crystal, symmetry, functional, bulk modulus [GPa], measured
Co1 Ni1 Ti1 Y1, #26, SevenNet-0 (machine-learned potential), 109, -
B1 strontium oxide, -, r2SCAN, 94, "bulk modulus 90.6 GPa (isothermal, powder XRD compression)"
vacancy-ordered double perovskite cesium hexabromostannate, #225, MACE-MPA-0 (machine-learned potential), 9, "bulk modulus 11 GPa (powder, synchrotron X-ray diffraction to 20 GPa)"
Cu1 Ga1 Se1 Te1, #24, PBEsol, 62, -